According to DFT-HSE06, C3CrSiTa (#156) has a DOS within ~0.2 eV of EF of 0.236 states/eV per atom, a degree of spin polarisation around EF of -41.20 %, a Voigt–Reuss–Hill shear modulus of 80.72 GPa, a VRH-averaged elastic modulus E of 212.1 GPa, a second-order elastic constant C11 of 348.7 GPa and a second-order elastic constant C12 of 111.1 GPa.
At the MS-B86bl level, D022 niobium trialuminide (under uniaxial strain of -1.5% in the [100] direction) shows a DOS within ~0.2 eV of EF of 0.151 states/eV per atom, an average Fermi velocity of 2.927 10⁵ m/s, a strain energy Es of 2.483 meV/atom and a σ_uniaxial (tensile > 0) of -3.229 GPa.
At the DFT (LDA) level, MoReS3Te (#156) (at a pressure of 1.5 GPa) shows a DOS within ~0.2 eV of EF of 0.341 states/eV per atom.
According to SOGGA11, Nb2Si2Ta (#127) has a DOS within ~0.2 eV of EF of 0.595 states/eV per atom.
At the DFT-r2SCAN level, AlGaPd2 (#63) shows a DOS within ~0.2 eV of EF of 0.301 states/eV per atom.
According to DFT (LDA), ditantalum silicide (#140) (under uniaxial strain of -1.2% in the [100] direction) has a DOS within ~0.2 eV of EF of 0.568 states/eV per atom.
At the DFT-PBEsol level, AgAuIn2 (#38) (in the AgZnIn2 lattice) shows a DOS within ~0.2 eV of EF of 0.336 states/eV per atom, a Drude plasma energy ħω_p averaged over directions of 8.042 eV and a direction-averaged resistivity scaling figure of merit (ρ0λ) of 9.416 10⁻¹⁶ Ω m².
At the r²SCAN+rVV10 level, Zr2Nb5 (R-3m) shows a DOS within ~0.2 eV of EF of 1.541 states/eV per atom.
According to TM, Au2CuSbSe4 (#121) has a DOS within ~0.2 eV of EF of 0.465 states/eV per atom.
According to DFT-HSE06, GeMo2 (#162) (remark: doubtful: it relaxed to a cell whose proportions differ from the given one's by over 8%) has a DOS within ~0.2 eV of EF of 0.387 states/eV per atom.
According to DFT-PBEsol, antiperovskite tetracobalt nitride (under uniaxial strain of -2% in the [111] direction) has a DOS within ~0.2 eV of EF of 1.318 states/eV per atom, a degree of spin polarisation around EF of -78.02 %, a largest local spin magnetic moment μ_spin of 1.925 Bohr magnetons, a strain energy Es of 3.036 meV/atom and a σ_uniaxial (tensile > 0) of -4.997 GPa. Measurements on Co4N (Pm-3m) find an ordered moment of 1.43 μB (film, for Co, 300 K, XMCD).
At the DFT-HSE06 level, LaNiP2Pd (#119) shows a DOS within ~0.2 eV of EF of 0.258 states/eV per atom, a Voigt–Reuss–Hill shear modulus of 67.65 GPa, a VRH-averaged elastic modulus E of 174.8 GPa, a second-order elastic constant C11 of 210.0 GPa, a second-order elastic constant C12 of 97.13 GPa and a second-order elastic constant C13 of 104.3 GPa.